Computed values

monoclinic PrCoC2 in Cc / HSE06 hybrid DFT / max. atomic spin moment ms 1.986 μB
rhombohedral ordered Mg1.5Zn0.5VO4 in R-3m, +2.4% uniaxial strain along [0001] / HSE06 hybrid DFT / max. atomic spin moment ms 1.097 μB
orthorhombic CuMoO4 in Cmcm, +2.4% uniaxial strain along [100], other dimensions held / HSE03 / max. atomic spin moment ms 0.767 μB
monoclinic K3CeSb2S8 in P21/c / PBEsol+SOC / max. atomic spin moment ms 0.814 μB / maximum absolute site-resolved orbital moment m_orb 0.764 μB
Cs2MnBr4 in I4/mmm / PBEsol+SOC (remark: not the ground state) / max. atomic spin moment ms 4.433 μB / maximum absolute site-resolved orbital moment m_orb 0.008 μB
VAu4 in C2/m, +3.6% shear strain between [010] and [100] / DFT (PBEsol) (remark: doubtful: the result may have an error that comes from the set-up or the analysis) / max. atomic spin moment ms 2.005 μB; vs measured: unstrained VAu4 (I4/m): ordered moment 1 μB (for V, pulsed-field magnetization)
triclinic FeS6F2 in P-1, spins ferromagnetic / DFT-LDA / max. atomic spin moment ms 3.558 μB
Gd2CN2O2 in P-3m1, -1.6% biaxial strain in the (0001) plane / vdW-DF2 / max. atomic spin moment ms 6.752 μB